First-principles data

Task: estimate the r²SCAN result for AgCuCdGeSe$_4$ (space group I$\bar{4}$).
Answer: cell volume per atom 25 Å^3/atom

Task: estimate the r²SCAN result for In$_2$AlAs$_3$ (space group I$\bar{4}$m2).
Answer: cell volume per atom 26 Å^3/atom

Q: What does optB86b-vdW give for HfBi2H (space group R3m)?
A: The cell volume per atom is 22 Å^3/atom.

Task: estimate the r²SCAN result for Sr2Pd4P3 (space group I-4m2).
Answer: cell volume per atom 19 Å^3/atom

Q: What does HSEsol give for Ga$_2$GeTe (space group I$\bar{4}$2d)?
A: The cell volume per atom is 26 Å^3/atom.

Task: estimate the r²SCAN result for Mg$_2$Ge$_3$O$_8$ (space group P6$_3$mc).
Answer: cell volume per atom 10 Å^3/atom

Q: What does rev-vdW-DF2 give for AuGaSe$_2$ (space group Cc)?
A: The cell volume per atom is 24 Å^3/atom.

Q: What does r²SCAN give for TiCu$_2$P (space group I4$_1$/amd)?
A: The cell volume per atom is 13 Å^3/atom.

Q: What does HSE give for Ca$_3$Ga$_2$Ge$_2$SiO$_{12}$ (space group I4$_1$/acd)?
A: The cell volume per atom is 11 Å^3/atom.

Q: What does r2SCAN+rVV10 give for InAlTe$_3$ (space group Cc)?
A: The cell volume per atom is 34 Å^3/atom.

Task: estimate the r²SCAN result for ZrFe$_3$Si$_2$ (space group P6/mmm).
Answer: cell volume per atom 14 Å^3/atom

Task: estimate the HSE result for tetragonal tungsten trioxide (space group P4/nmm).
Answer: cell volume per atom 14 Å^3/atom
As measured, WO3 (P4/nmm) has a volume of 13.83 Å³/atom (diffraction).

Task: estimate the r²SCAN result for half-Heusler TiPtGe.
Answer: cell volume per atom 18 Å^3/atom

Q: What does r²SCAN give for ScHf2N2 (space group Immm)?
A: The cell volume per atom is 14 Å^3/atom.

Q: What does r²SCAN give for defect chalcopyrite cadmium gallium telluride (space group I$\bar{4}$)?
A: The cell volume per atom is 33 Å^3/atom.
Experimentally, CdGa2Te4 (I-4) has a volume of 31.32 Å³/atom (diffraction).

Task: estimate the r²SCAN result for TmCuMo$_2$O$_8$ (space group I$\bar{4}$).
Answer: cell volume per atom 12 Å^3/atom